Formula, Space group, System, expt., Functional, Remark, Result
half-Heusler HfNiSi, -, "(110) face, 4.0 Å film", -, PBEsol, -, electron affinity χ 3.74 eV
In2Ga3AlN6, "Cm, No. 8", -, -, LDA, -, computed band gap 0.69 eV
KLi2PS4, "I-42m, No. 121", "(100) face, 9.8 Å film", -, PBE, -, surface energy 0.26 J m-2
YAgMg, P31m, "neutral Y vacancy, 27-atom cell", -, r2SCAN+D3(BJ)-ATM, -, DOS near E_F (about ±0.4 eV) 0.762 states/eV per atom
MnSe, R-3m, -, -, PBEsol, -, a-axis lattice constant 3.752 Å; lattice parameter c 9.152 Å
K4SnSiO6, "P2_1/m, No. 11", -, -, WC, doubtful: it includes the strain energy of another functional's geometry, "energy of mixing ΔE_mix (reference states: K2SnO3 and K2SiO3, both in space group Pnma) 35.27 meV atom⁻¹"
In2GaSb2As, "Imm2, No. 44", "(010) face, 13.3 Å film", -, r2SCAN+D4, doubtful: it includes the strain energy of another functional's geometry, surface energy 0.56 J m-2
W2MoN3, "P-6m2, No. 187", "V_{Mo}[0] center, 24-atom cell, from the pure elements", -, PET-MAD-S 1.6 (machine-learned potential), -, ΔE_f -1.77 eV
ZrTiSn2S8, "P3m1, No. 156", -, -, PBE+D3(BJ), -, heat of formation -1.03 eV atom⁻¹
TaHf5CN5, "P3m1, No. 156", -, -, r2SCAN, -, DOS near E_F (about ±0.4 eV) 0.271 states/eV per atom
HfNbN2, P-3m1, "(11-20) surface, 4.5 Å film", -, r2SCAN, doubtful: it includes the strain energy of another functional's geometry, surface energy 2.65 J m-2
ferroelectric LiTaO3, R3c, -, volume = 10.56 Å³/atom (diffraction), PBE, -, average volume per atom 10.9 Å^3/atom
VSSe, P63mc, "sheet, 2 layers", -, LDA, -, DOS near E_F (about ±0.2 eV) 0.822 states/eV per atom
Ni2SSe, P-6m2, "(11-20) surface, 3.5 Å film", -, PBEsol, -, surface energy 0.29 J m-2
Bi2BrCl5, -, sheet, -, PET-OMAD-S (machine-learned potential), doubtful: the cell and its end members may not have kept one structure, ΔE_mix vs. isostructural 2D BiBr3 and 2D BiCl3 0.304 meV atom⁻¹
Ba2NbTiO6, "P4/mmm, No. 123", "O_{i}[0] center, 30-atom cell", -, PBEsol, doubtful, DOS near E_F (about ±0.4 eV) 0.107 states/eV per atom
Zn2SSe, "P3m1, No. 156", "V_{Se}[0] center (site 2 of 3), 36-atom cell", -, PBEsol, -, mean outward displacement of first-shell atoms from the defect site -0.330 Å; max. displacement of host atoms 0.501 Å
NaZnSb, P4/nmm, -, volume = 24.61 Å³/atom (diffraction), PET-MAD-S 1.6 (machine-learned potential), -, average volume per atom 24.1 Å^3/atom
ZrSnGe2O8, "P-1, No. 2", -, -, vdW-DF-cx, doubtful: the cell and its end members may not have kept one structure, "energy of mixing ΔE_mix (reference states: SnGeO4 and ZrGeO4, both in space group P21/c) -3.133 meV atom⁻¹"
TaV4, "C2/m, No. 12", "(110) face, 4.1 Å film", -, PBEsol, -, DOS near E_F (about ±0.2 eV) 1.964 states/eV per atom
CdMgTe2, "P3m1, No. 156", "V_{Mg}[0] center, 36-atom cell", -, PBEsol, doubtful, total spin magnetic moment of the cell 0.482 μ_B; max. atomic spin moment m_s 0.044 μ_B
CuTe2, Pa-3, "neutral Te vacancy, 24-atom cell", -, r2SCAN, -, DOS near E_F (about ±0.4 eV) 0.579 states/eV per atom
MgSnSb2, "R3m, No. 160", "In_{Sn} center, 1 in 7", -, WC, doubtful, DOS near E_F (about ±0.4 eV) 0.245 states/eV per atom
3C-SiC, -, "Al_{Si} center, 1 in 27", -, PBE, -, a-axis lattice constant 4.395 Å; average distance from the dopant site to its 4 nearest neighbors 1.988 Å; atomic volume change ΔΩ/Ω_0 0.610 %
GeSb2Te4, "R3m, No. 160", "As_{Te} center (next to 3 Sb), 1 in 16", -, rev-vdW-DF2, -, a-axis lattice constant 4.236 Å; lattice parameter c 41.22 Å; average distance from the dopant site to its 3 nearest neighbors 2.785 Å; atomic volume change ΔΩ/Ω_0 -2.102 %
In2AlP3, "Cc, No. 9", -, -, PBEsol, -, shortest interatomic distance 2.364 Å
GeSi3O8, "Cmmm, No. 65", "(100) face, 9.1 Å film", -, PBEsol+D3(BJ), -, electron affinity χ 4.98 eV
RhPb2, I4/mcm, -, "band gap = 0 eV (C16, a metal, no gap)", PBE, -, computed band gap 0.00 eV
KCu4As2, "R-3m, No. 166", "Zn_{As} center, 1 in 8", -, PBE, -, DOS near E_F (about ±0.4 eV) 0.247 states/eV per atom
HfZr2SSe5, Cm, -, -, PET-OMAD-S+D3(BJ) (machine-learned potential), -, "VRH shear modulus G 32.23 GPa; Young's modulus E in the Hill approximation 77.76 GPa; frequency of the highest optical mode at Γ in the computed cell 299.0 cm-1; energy of mixing ΔE_mix (reference states: Hf3SSe5 and Zr3SSe5, both in space group Cm) -0.898 meV atom⁻¹; Voigt-Reuss-Hill Poisson ratio ν_VRH 0.206"
α-Ti, "P6_3/mmc, No. 194", -, -, r2SCAN, -, DOS near E_F (about ±0.4 eV) 1.069 states/eV per atom
CaMgH4, "P2_1/m, No. 11", "(001) face, 12.0 Å film", -, HSE06@PBE, -, VBM depth below vacuum 5.48 eV